Calculated properties

When Sr2TiNbO6 [P4/mmm] is calculated with RPBE (remark: doubtful: the k-mesh, or the interpolation on it, may be too coarse), the density of states within about 0.2 eV of the Fermi level is 0.209 states/eV per atom.
When CuO3Zn2 [P3m1, No. 156] is calculated with DFT-PBE, the formation energy is -1.07 eV/atom.
We ran DFT-PBE on MgZn4O5 [P3m1] and found that its hole mass (harmonic mean over directions) is 0.691 m_e.
When PtSe2Te2Ti [P3m1, No. 156] (+1.5% biaxial strain parallel to (0001)) is calculated with DFT-r2SCAN (remark: doubtful: the average over energy may be far from the value at the Fermi level itself, and can even change the other way), the density of states within about 0.4 eV of the Fermi level is 0.346 states/eV per atom.
We ran WC on Cd3ZnTe4 [P-43m] and found that its calculated smallest direct gap is 0.528 eV.
When As2Ga2InP [I-4m2, No. 119] is calculated with GFN1-xTB (tight binding), the shear modulus (Hill average) is 26.76 GPa, the Young's modulus (Hill average) is 70.38 GPa, the elastic constant C11 is 107.0 GPa, the elastic constant C12 is 32.04 GPa, the elastic constant C13 is 50.20 GPa and the elastic constant C33 is 91.97 GPa.
We ran DFT-PBEsol on CoPdCu [P-3m1] and found that its magnetic moment is 0.63 μB/atom.
When In2MgSe4 [R-3m, No. 166] is calculated with MACE-MPA-0+D3(BJ) (machine-learned potential), the energy relative to the I-42d structure is -41.60 meV/atom.
When MnPd [R-3m, No. 166] is calculated with DFT-PBEsol (remark: not the ground state), the density of states within about 0.2 eV of the Fermi level is 0.740 states/eV per atom, the mean Fermi velocity is 4.620 10⁵ m/s, the spin polarisation near the Fermi level is -45.99 % and the largest spin moment on one atom is 3.659 μB. As measured, MnPd (CuAuI type, P4/mmm) has an ordered moment of 4.4 μB (for Mn, 298 K, neutron diffraction).
We ran vdW-DF-cx on O6Si2Sn [C2, No. 5] (-1.6% biaxial strain parallel to (001)) and found that its electron effective mass is 0.58 m_e.
When Se2Sn3Te [I4/mmm, No. 139] (+1% biaxial strain parallel to (100)) is calculated with DFT-PBEsol, the energy relative to the unstrained cell is 1.566 meV/atom and the mean in-plane stress, positive in tension is 0.807 GPa.
We ran r2SCAN+D3(BJ) on GaS [P63/mmc, No. 194] (NiAs-type starting geometry) and found that its density of states within about 0.2 eV of the Fermi level is 0.279 states/eV per atom and its mean Fermi velocity is 8.068 10⁵ m/s.
When MnP-type NiSi [Pnma] is calculated with DFT-PBE (remark: without LO-TO splitting), the highest zone-center phonon is 397 cm-1. Experiment gives NiSi (Pnma) a highest zone-centre phonon of 398 cm⁻¹ (film, Raman scattering at room temperature).
When N3Sc2Y [P-3m1, No. 164] (-0.5% biaxial strain parallel to (0001)) is calculated with DFT (LDA), the density of states within about 0.2 eV of the Fermi level is 0.032 states/eV per atom.
We ran DFT-PBE on CsRbBa2Cl6 [P4/mmm] and found that its volume is 44.8 Å³/atom.
When corundum-type In2O3 [R-3c] (+1% biaxial strain in the (0001) plane) is calculated with PET-OMat-S (machine-learned potential), the energy relative to the unstrained cell is 2.332 meV/atom and the mean in-plane stress, positive in tension is 2.776 GPa.
We ran DFT-PBEsol on hexagonal close-packed Cu and found that its volume is 11.2 Å³/atom. Experimentally, Cu (Fm-3m) has a volume of 11.49 Å³/atom (180 K, diffraction).
We ran PW91 on a sheet of Bi2Br3I3 (+4.8% uniaxial strain in its plane, at right angles to a shortest lattice vector, other dimensions held) (remark: doubtful) and found that its electron affinity is 4.29 eV.
When Cl4I4NbSb [Pmmm, No. 47] is calculated with rev-vdW-DF2 (remark: doubtful: the cells may differ in a second way, such as a distortion that only some of them made, so their differences needn't come from the stated change), the density of states within about 0.4 eV of the Fermi level is 0.306 states/eV per atom and the energy relative to the Imm2 order is 36.50 meV/atom.
When MnMoN [I-4m2, No. 119] is calculated with DFT-PBE, the magnetic moment is 0.68 μB/atom.
When Hf2SSeTe2 [P3m1] is calculated with optB88-vdW, the formation energy is -1.27 eV/atom.
When O2Ti-II [Pbcn, No. 60] is calculated with DFT (LDA), the volume is 9.9 Å³/atom. As measured, O2Ti (P42/mnm) has a volume of 10.39 Å³/atom (diffraction).
We ran r2SCAN+rVV10 on GaInO6Sc2 [R3, No. 146] (remark: doubtful) and found that its hole mass (harmonic mean over directions) is 2.219 m_e.
We ran DFT-PBEsol on an atomically thin sheet of AsB and found that its mean distance to the nearest neighbour is 1.946 Å, its height between the outermost atoms is 0.000 Å, its lattice constant a is 3.370 Å and its mean distance from the As site to its 3 nearest neighbours is 1.946 Å.
When β-N4Si3 [P63/m, No. 176] (relaxed from P63/m) is calculated with DFT-r2SCAN, the volume is 10.4 Å³/atom. When it is measured, the volume is 10.39 Å³/atom (150 K, diffraction).
When a sheet of ZnSiS3 is calculated with DFT (LDA), the density of states at the Fermi level is 0.224 states/eV per atom.
When Al2O3 [R-3, No. 148] is calculated with rigid-ion Morse (force field), the bulk modulus is 237 GPa. In the lab, Al2O3 (phase not stated) shows a bulk modulus of 254.4 GPa (298 K, crystalline).
When pyrochlore Mn2O7Y2 (spin-paired calculation) is calculated with PBE+U (remark: doubtful: it includes the strain energy of another functional's geometry), the energy relative to the ferromagnetic start is 3416 meV per Mn atom.
When Ir2NiSi6 [Immm, No. 71] is calculated with DFT-PBE, the density is 7.598 g/cm³, the mean distance to the nearest neighbour is 2.394 Å, the lattice constant a is 3.974 Å, the lattice constant b is 5.629 Å, the lattice constant c is 11.95 Å and the mean distance from the Ir site to its 8 nearest neighbours is 2.468 Å.
We ran DFT-r2SCAN on Cd2CrFePt2 [R3m, No. 160] (remark: not the ground state) and found that its magnetic moment is 1.28 μB/atom.
We ran PBE+D3(BJ) on Mo2S3Se [P-3m1, No. 164] (+2% biaxial strain parallel to (0001)) and found that its strain normal to the (0001) plane is -0.685 %.
When NbReS4 [R3m, No. 160] (at 1.5 GPa) is calculated with PBE+D3(BJ), the lattice constant a is 3.238 Å, the lattice constant c is 33.48 Å, the density is 6.675 g/cm³, the mean distance to the nearest neighbour is 2.419 Å and the mean distance from the Nb site to its 6 nearest neighbours is 2.447 Å.